DFT results

r²SCAN+rVV10 predicts that CuAlTeSe [Cc] has a ΔH_f of -0.6 eV atom⁻¹.

r2SCAN gives VCr2C2 [Cmcm] a ΔH_f of -0.2 eV atom⁻¹.

the RPA on formation and cohesion (on r²SCAN's orbitals) gives scheelite-type YVO4 [I41/a] an E_f (RPA) of -3.15 eV atom⁻¹.

r2SCAN predicts that TiW [Cmmm] has an average volume per atom of 16 Å3/atom.

r2SCAN predicts that Mn3CoRh2As3 [Amm2] has a ΔH_f of -0.4 eV atom⁻¹.

r2SCAN gives MnFeCoGe [F-43m] an average volume per atom of 11 Å3/atom.

When Cu9S5 (digenite) is measured, the density is 5.706 g/cm³ (calculated from X-ray cell). PBEsol predicts that digenite (Cu9S5) has a ρ_calc of 6.09 g/cm^3, a signed distance to the hull of all other phases (positive above) of 75 meV/atom and a total density of states (TDOS) at E_F of 0.32 per eV per atom.

Experiment gives SnO2 (P42/mnm) a shear modulus of 101 GPa (single crystal, Voigt-Reuss-Hill average of ultrasonic elastic constants) and a Young's modulus of 263 GPa (298 K). r2SCAN gives rutile tin dioxide a rigidity modulus of 99 GPa and a Young's modulus of 255 GPa.

G0W0 from r²SCAN, before the exciton gives YAl3O6 [C2/c] a computed QP gap E_g (G₀W₀, no e–h interaction) of 7.41 eV.

G0W0 with the Wannier-Mott model (from r²SCAN) predicts that TlHgSbTe3 [Cmc2_1] (remark: estimated for the indirect exciton, with the direct one at 0.91 eV, and with the binding by the Wannier-Mott model) has a computed optical energy gap from BSE on top of G0W0 of 0.67 eV.

r2SCAN predicts that strontium peroxide [I4/mmm] has a magnetic moment per atom of 0.0 μB per atom.

derived from diffusion Monte Carlo on cohesion (with LDA's fixed nodes) and from the RPA on formation and cohesion (on r²SCAN's orbitals) gives BaBS3 [P1] a cohesive-energy deficit in the random-phase approximation (RPA) of 0.22 eV atom⁻¹.